optB86b-vdW+U run on NiMgK2F6 (P4/mmm, tetragonal) (remark: doubtful: it includes the strain energy of another functional's geometry) finished: energy of mixing ΔE_mix (reference states: KNiF3 and KMgF3, both in space group Pm-3m) = -2.787 meV atom⁻¹
PBE run on ordered In0.5Ga0.5As0.5Sb0.5(11-20) (R3m, rhombohedral), slab thickness = 6.5 Å (remark: doubtful: the gap is so narrow that the bands may be crossed or inverted) finished: calculated energy gap = 0.12 eV
PBE run on SnTiS4(110) (Imma, orthorhombic), slab thickness = 5.0 Å finished: valence band maximum below the vacuum level = 6.00 eV
PBE run on MnCrSe2 (P-3m1, trigonal) (remark: not the ground state) finished: total magnetic moment per atom = 1.88 μB/atom
PBE+D3 run on AlInS3(10-10) (R-3, rhombohedral), slab thickness = 3.7 Å (remark: doubtful: it includes the strain energy of another functional's geometry) finished: surface energy per unit area = 0.32 J m⁻²
rev-vdW-DF2 run on cubic diamond (C), (111)-oriented surface, hydrogen-terminated film, 16.4 Å thick finished: valence band maximum below the vacuum level = 3.78 eV
LDA run on γ-InSe (R3m), sheet, 2 layers finished: calculated energy gap = 0.86 eV; vs experimental value: InSe (rhombohedral gamma, R3m): band gap = 1.34 eV (few layers, 12 nm, photoluminescence)
r²SCAN run on ZrTiSi4 (Amm2), neutral Si vacancy (site 2 of 4), 30-atom cell finished: N(E) within ~0.4 eV of EF = 0.274 states/eV per atom
PBEsol run on ordered Zr0.5Ti0.5Si (Pmn2_1, orthorhombic), Si-site Al (AlSi) (next to 2 Si, 4 Ti and 3 Zr), 1/16 substitution finished: lattice constant a = 3.708 angstrom, unit-cell edge length b = 6.707 angstrom, unit-cell parameter c = 5.157 angstrom, average nearest-neighbor distance at the 9-coordinate dopant site = 2.680 angstrom, lattice volume change on a per-atom basis = 0.756 %
MACE-MPA-0 (machine-learned potential) run on VTiO4(100) (Pmn2_1, orthorhombic), slab thickness = 3.7 Å finished: surface energy per unit area = 0.37 J m⁻²
vdW-DF run on Cu4YLi (F-43m, cubic), Cu-site Cd (CdCu), 1/16 substitution finished: N(E) within ~0.4 eV of EF = 0.483 states/eV per atom
r²SCAN run on ordered InP0.4As0.2Sb0.4(11-20) (R3m, rhombohedral), slab thickness = 8.7 Å finished: conduction band minimum below the vacuum level = 3.89 eV
LDA run on B11 AgZr(110) (P4/nmm, tetragonal), slab thickness = 4.9 Å finished: work function = 4.35 eV
vdW-DF-cx run on MoSi2-type CuHf2 (I4/mmm, tetragonal), Cu-site Pt (PtCu), 1-in-9 doping, with -0.8% equibiaxial strain parallel to (001) finished: N(E) within ~0.4 eV of EF = 0.556 states/eV per atom
PET-OMat-S (machine-learned potential) run on HgAc4LiGe2 (R-3m, rhombohedral), Hg-site Zn (ZnHg), 1/4 substitution finished: ΔE_sub = 0.29 eV
r²SCAN run on GaIn2Te3 (P-3m1, trigonal), neutral antisite Te on the In sublattice (TeIn), supercell size: 24 atoms finished: N(E) within ~0.4 eV of EF = 0.419 states/eV per atom
PBEsol run on CuWTi (P3m1, trigonal), neutral antisite Cu on the W sublattice (CuW), supercell size: 27 atoms finished: N(E) within ~0.4 eV of EF = 1.109 states/eV per atom
MACE-MPA-0 (machine-learned potential) run on ordered Hf0.5Zr0.5O2 (I4_1/a, tetragonal) finished: volume = 11.5 Å³ per atom
PBE+D3(BJ) run on VWS4 (P-6m2, hexagonal), S-site I (I_S) (next to 3 W), 1/16 substitution finished: lattice constant a = 3.158 angstrom, unit-cell parameter c = 11.95 angstrom, average nearest-neighbor distance at the 3-coordinate dopant site = 2.741 angstrom, lattice volume change on a per-atom basis = 1.624 %
LAK run on ordered Hf0.5Ti0.5C (R-3m, rhombohedral), C-site O (OC), 1/14 substitution finished: N(E) within ~0.4 eV of EF = 0.137 states/eV per atom
PBEsol run on InBPSb (P3m1, trigonal) finished: C33 = 205.6 GPa, C44 = 33.80 GPa, Voigt-Reuss-Hill Poisson ratio ν_VRH = 0.245, empirical Vickers hardness estimate = 7.162 GPa, aggregate compressional wave velocity VP = 5.111 km/s, transverse wave speed cT in a polycrystalline solid = 2.969 km/s
PBE run on Al4P2AsSb (R3m), (11-20) surface, 8.1 Å film finished: conduction band minimum below the vacuum level = 4.22 eV
PET-OMat-S (machine-learned potential) run on Nb2CN(11-20) (P3m1, trigonal), slab thickness = 4.9 Å finished: surface energy per unit area = 1.33 J m⁻²
MEAM (force field) run on Fe4Co (I4/m) finished: volume = 11.7 Å³ per atom
PBE run on ordered InP0.5As0.5(001) (P2_13, cubic), slab thickness = 3.7 Å finished: calculated min. direct gap = 1.952 eV
r²SCAN run on Li (Im-3m), neutral Li vacancy, 54-atom cell finished: average nearest-neighbor outward relaxation at the defect site = -0.212 angstrom, largest displacement of a host atom = 0.212 angstrom
rev-vdW-DF2 run on ordered GeSe0.5Te0.5 (P2_1/m, monoclinic) finished: ΔEf = -0.15 eV per atom
LAK run on AgP2(001) (P2_1/c, monoclinic), slab thickness = 14.2 Å finished: conduction band minimum below the vacuum level = 4.99 eV
PBE run on Cu2InAl3 (Fmm2) finished: N(E) within ~0.2 eV of EF = 0.363 states/eV per atom
PET-OMAD-S+D3(BJ) (machine-learned potential) run on ordered Al0.25Ga0.75Te0.375Se0.375S0.25 (Pm, monoclinic) finished: arithmetic mean of the Voigt and Reuss shear moduli = 21.39 GPa, Hill-averaged Young's modulus = 53.90 GPa, ω_max(Γ) of the simulation cell = 403.8 1/cm, energy of mixing ΔE_mix (reference states: Ga8Te3Se3S2 and Al8Te3Se3S2, both in space group Pm) = 0.581 meV atom⁻¹, Voigt-Reuss-Hill Poisson ratio ν_VRH = 0.260
r²SCAN run on Zr2AsP3S12 (Pm) finished: direction-averaged optical dielectric constant = 5.771, polarization-averaged long-wavelength refractive index = 2.402
MACE-MPA-0 (machine-learned potential) run on CdMg2As2 (P-4m2, tetragonal) finished: arithmetic mean of the Voigt and Reuss shear moduli = 21.59 GPa, Hill-averaged Young's modulus = 57.00 GPa, C11 = 87.86 GPa, C12 = 32.74 GPa, C13 = 35.72 GPa, C33 = 90.30 GPa